Calculated properties

- Mg₄ZrTiO₈ (C2/m, #12): MACE-MPA-0+D3(BJ) (machine-learned potential) Voigt–Reuss–Hill shear modulus 72.05 GPa, polycrystalline Young's modulus (Hill) 187.5 GPa, Poisson's ratio from the Hill-averaged bulk and shear moduli 0.301, longitudinal acoustic velocity (polycrystalline average) 8.169 km/s, transverse acoustic velocity vT in polycrystalline form 4.356 km/s, Debye temperature from elastic constants 644.1 K
- NbMoN₂ (P3̄m1, #164): PET-OMAD-S (machine-learned potential) Voigt–Reuss–Hill shear modulus 143.9 GPa, polycrystalline Young's modulus (Hill) 375.2 GPa, C11 441.9 GPa, C12 227.4 GPa, C13 248.9 GPa, C33 565.4 GPa
- Hf₄CoCu (C2/m, #12): MACE-MPA-0 (machine-learned potential) Voigt–Reuss–Hill shear modulus 52.54 GPa, polycrystalline Young's modulus (Hill) 137.3 GPa, Poisson's ratio from the Hill-averaged bulk and shear moduli 0.307, longitudinal acoustic velocity (polycrystalline average) 3.858 km/s, transverse acoustic velocity vT in polycrystalline form 2.037 km/s, Debye temperature from elastic constants 257.4 K
- willemite-II Si3N4 (I-43d): GFN1-xTB (tight binding) Voigt–Reuss–Hill shear modulus 102.8 GPa, polycrystalline Young's modulus (Hill) 266.0 GPa, ΔE relative to P63/m 105.7 meV per atom; vs expt.: Si3N4 (phase not stated): shear modulus = 123 GPa; Si3N4 (β, P63/m): Young's modulus = 310 GPa (ceramic, isotropic polycrystal)
- Sn2GePb2 (Imm2): PET-OMAD-S (machine-learned potential) Voigt–Reuss–Hill shear modulus 14.39 GPa, polycrystalline Young's modulus (Hill) 38.28 GPa, Poisson's ratio from the Hill-averaged bulk and shear moduli 0.330, longitudinal acoustic velocity (polycrystalline average) 2.862 km/s, transverse acoustic velocity vT in polycrystalline form 1.442 km/s, Debye temperature from elastic constants 147.5 K
- BaZrO₂ (R3m, #160): SevenNet-0 (machine-learned potential) Voigt–Reuss–Hill shear modulus 21.70 GPa, polycrystalline Young's modulus (Hill) 60.01 GPa, C11 134.7 GPa, C12 101.7 GPa, C13 50.43 GPa, C33 114.5 GPa
- MnCo₄ (R3̄m, #166): MACE-MPA-0 (machine-learned potential) Voigt–Reuss–Hill shear modulus 86.68 GPa, polycrystalline Young's modulus (Hill) 220.0 GPa, C11 306.1 GPa, C12 103.9 GPa, C13 71.63 GPa, C33 322.2 GPa
- GaAlO3 (R32): DFT-r2SCAN Voigt–Reuss–Hill shear modulus 129.2 GPa, polycrystalline Young's modulus (Hill) 329.9 GPa, C11 451.7 GPa, C12 179.4 GPa, C13 131.1 GPa
- SnSiGe2 (P-4m2): DFT-PBEsol (remark: doubtful: differences from other cells or methods may come from unequal k-meshes, smearings or other settings) Voigt–Reuss–Hill shear modulus 40.11 GPa, polycrystalline Young's modulus (Hill) 99.50 GPa, C11 121.7 GPa, C12 26.08 GPa, C13 43.74 GPa, C33 104.0 GPa
- PtMn₃ (Pm3̄m, #221): MACE-MPA-0 (machine-learned potential) (remark: not the ground state) Voigt–Reuss–Hill shear modulus 80.00 GPa, polycrystalline Young's modulus (Hill) 199.8 GPa, C11 191.5 GPa, C12 103.3 GPa, C44 119.1 GPa, Poisson's ratio from the Hill-averaged bulk and shear moduli 0.249
- 2H-SiC (P63mc): PET-OMat-S (machine-learned potential) Voigt–Reuss–Hill shear modulus 187.2 GPa, polycrystalline Young's modulus (Hill) 432.6 GPa, ΔE relative to R3̄m -291.5 meV per atom, Poisson's ratio from the Hill-averaged bulk and shear moduli 0.155, HV (empirical estimate) 28.27 GPa, longitudinal acoustic velocity (polycrystalline average) 12.03 km/s; vs expt.: SiC (6H, P63mc): shear modulus = 194 GPa (ceramic, representative of fully dense polycrystal); SiC (alpha, P63mc): Poisson's ratio = 0.14 (ceramic, 298 K, hot-pressed); SiC (hexagonal, P63mc): Young's modulus = 400 GPa, Vickers hardness = 2500 kgf/mm² (load 50-1000 g); SiC (phase not stated): longitudinal speed of sound = 11.73 km/s (ultrasonic)
- β-gallium nitride: DFT-PBEsol Voigt–Reuss–Hill shear modulus 105.7 GPa, polycrystalline Young's modulus (Hill) 267.1 GPa, C11 270.4 GPa, C12 147.2 GPa, C44 151.6 GPa; vs expt.: C11 = 285 GPa (4.7 K, picosecond acoustics); GaN (F-43m): Young's modulus = 293 GPa (film, Berkovich nanoindentation), C12 = 149 GPa (film, 515 nm, 295 K, surface Brillouin scattering), C44 = 157.7 GPa (film, 515 nm, 295 K, surface Brillouin scattering); GaN (P63mc): shear modulus = 118 GPa
- Li3As (Fm-3m): DFT-PBE Voigt–Reuss–Hill shear modulus 31.70 GPa, polycrystalline Young's modulus (Hill) 75.08 GPa, C11 57.38 GPa, C12 30.76 GPa, C44 55.93 GPa
- CoFePd3Ni3 (P-4m2): SevenNet-l3i5 (machine-learned potential) Voigt–Reuss–Hill shear modulus 57.44 GPa, polycrystalline Young's modulus (Hill) 150.0 GPa, C11 182.9 GPa, C12 93.17 GPa, C13 108.7 GPa, C33 168.9 GPa
- L12 ThRh₃: SevenNet-0 (machine-learned potential) Voigt–Reuss–Hill shear modulus 39.50 GPa, polycrystalline Young's modulus (Hill) 109.9 GPa, C11 227.8 GPa, C12 137.1 GPa, C44 36.02 GPa, Poisson's ratio from the Hill-averaged bulk and shear moduli 0.391
- AgAlAs₂P₂ (C2, #5): MACE-MPA-0 (machine-learned potential) Voigt–Reuss–Hill shear modulus 15.93 GPa, polycrystalline Young's modulus (Hill) 42.20 GPa, Poisson's ratio from the Hill-averaged bulk and shear moduli 0.324, longitudinal acoustic velocity (polycrystalline average) 3.713 km/s, transverse acoustic velocity vT in polycrystalline form 1.894 km/s, Debye temperature from elastic constants 226.9 K
- cubic germanium telluride (Fm3̄m, #225): DFT-r2SCAN Voigt–Reuss–Hill shear modulus 45.48 GPa, polycrystalline Young's modulus (Hill) 105.7 GPa, C11 158.9 GPa, C12 -1.13 GPa, C44 30.57 GPa; vs expt.: GeTe (R3m): shear modulus = 23.4 GPa (ultrasonic pulse-echo time of flight), Young's modulus = 50.9 GPa (resonant ultrasound spectroscopy at room temperature)
- Si₉Ge₃N₁₆ (P1, #1): PET-OMat-S (machine-learned potential) Voigt–Reuss–Hill shear modulus 119.6 GPa, polycrystalline Young's modulus (Hill) 299.8 GPa, Poisson's ratio from the Hill-averaged bulk and shear moduli 0.253, longitudinal acoustic velocity (polycrystalline average) 9.905 km/s, transverse acoustic velocity vT in polycrystalline form 5.694 km/s, Debye temperature from elastic constants 842.3 K
- OsPAs (Pmn2₁, #31): MACE-MPA-0 (machine-learned potential) Voigt–Reuss–Hill shear modulus 132.1 GPa, polycrystalline Young's modulus (Hill) 326.0 GPa, Poisson's ratio from the Hill-averaged bulk and shear moduli 0.234, longitudinal acoustic velocity (polycrystalline average) 6.090 km/s, transverse acoustic velocity vT in polycrystalline form 3.590 km/s, Debye temperature from elastic constants 470.1 K
- diamond cubic Si (Fd-3m): modified Tersoff (force field) Voigt–Reuss–Hill shear modulus 68.91 GPa, polycrystalline Young's modulus (Hill) 168.3 GPa, ΔE relative to C2/m -111.6 meV per atom, Poisson's ratio from the Hill-averaged bulk and shear moduli 0.221, HV (empirical estimate) 10.41 GPa, longitudinal acoustic velocity (polycrystalline average) 9.097 km/s; vs expt.: shear modulus = 67 GPa (diamond, 298 K, in the (111) plane), Young's modulus = 160 GPa (roughly), Poisson's ratio = 0.27 (diamond, single crystal, 300 K), Vickers hardness = 12 GPa, longitudinal speed of sound = 8.433 km/s (diamond structure)
- Li6HgCl8 (Fm-3m): MACE-MPA-0 (machine-learned potential) Voigt–Reuss–Hill shear modulus 17.34 GPa, polycrystalline Young's modulus (Hill) 44.18 GPa, C11 49.18 GPa, C12 24.20 GPa, C44 21.61 GPa
- SnGe (F4̄3m, #216): SevenNet-l3i5 (machine-learned potential) Voigt–Reuss–Hill shear modulus 15.55 GPa, polycrystalline Young's modulus (Hill) 42.62 GPa, ΔE relative to Pmma -21.33 meV per atom, Poisson's ratio from the Hill-averaged bulk and shear moduli 0.370, HV (empirical estimate) 2.349 GPa, longitudinal acoustic velocity (polycrystalline average) 3.707 km/s
- Cd₃ZnS₃Se (Ima2, #46): PET-OMat-S (machine-learned potential) Voigt–Reuss–Hill shear modulus 20.13 GPa, polycrystalline Young's modulus (Hill) 53.66 GPa, highest zone-center phonon frequency of the computed cell 279.7 1/cm, configurational energy (R3m ordering taken as zero) 1.027 meV per atom
- Sr2NbSnO6 (P4/mmm): SevenNet-0 (machine-learned potential) Voigt–Reuss–Hill shear modulus 69.86 GPa, polycrystalline Young's modulus (Hill) 179.8 GPa, C11 275.4 GPa, C12 65.05 GPa, C13 76.51 GPa, C33 276.2 GPa
- TiNb₃Ru₈Al₄ (R3̄m, #166): PET-OMat-S (machine-learned potential) Voigt–Reuss–Hill shear modulus 105.5 GPa, polycrystalline Young's modulus (Hill) 272.7 GPa, C11 358.3 GPa, C12 147.9 GPa, C13 149.7 GPa, C33 357.7 GPa
- ZrNbSi₄ (F222, #22): PET-OMat-S (machine-learned potential) Voigt–Reuss–Hill shear modulus 110.6 GPa, polycrystalline Young's modulus (Hill) 263.7 GPa
- defect chalcopyrite CdGa2Se4 (I-4): PET-OMAD-S (machine-learned potential) Voigt–Reuss–Hill shear modulus 19.88 GPa, polycrystalline Young's modulus (Hill) 50.27 GPa, C11 52.19 GPa, C12 22.49 GPa, C13 29.56 GPa, C33 53.08 GPa
- LiCuIBr (R3m, #160): DFT-PBE Voigt–Reuss–Hill shear modulus 8.70 GPa, polycrystalline Young's modulus (Hill) 23.48 GPa, C11 41.75 GPa, C12 19.87 GPa, C13 16.22 GPa
- B2AsPO8 (I-4): MACE-MPA-0 (machine-learned potential) Voigt–Reuss–Hill shear modulus 47.26 GPa, polycrystalline Young's modulus (Hill) 107.5 GPa, C11 89.44 GPa, C12 5.66 GPa, C13 39.05 GPa, C33 121.0 GPa
- SnSi7 (P-43m): GFN1-xTB (tight binding) Voigt–Reuss–Hill shear modulus 39.72 GPa, polycrystalline Young's modulus (Hill) 103.1 GPa, C11 124.7 GPa, C12 65.41 GPa, C44 48.33 GPa
- Fe3Pd (P-3m1): EAM (force field) Voigt–Reuss–Hill shear modulus 41.77 GPa, polycrystalline Young's modulus (Hill) 112.8 GPa, C11 191.9 GPa, C12 121.0 GPa, C13 72.80 GPa, C33 212.1 GPa
- B1 sodium chloride: revPBE Voigt–Reuss–Hill shear modulus 12.54 GPa, polycrystalline Young's modulus (Hill) 31.09 GPa, C11 37.51 GPa, C12 11.03 GPa, C44 12.10 GPa; vs expt.: shear modulus = 14.8 GPa (treated as isotropic solid), Young's modulus = 40 GPa (polycrystal, hot forged), C11 = 49.1 GPa (293 K), C12 = 12.4 GPa (single crystal, 298 K, adiabatic), C44 = 12.6 GPa (rock-salt, single crystal, 293 K)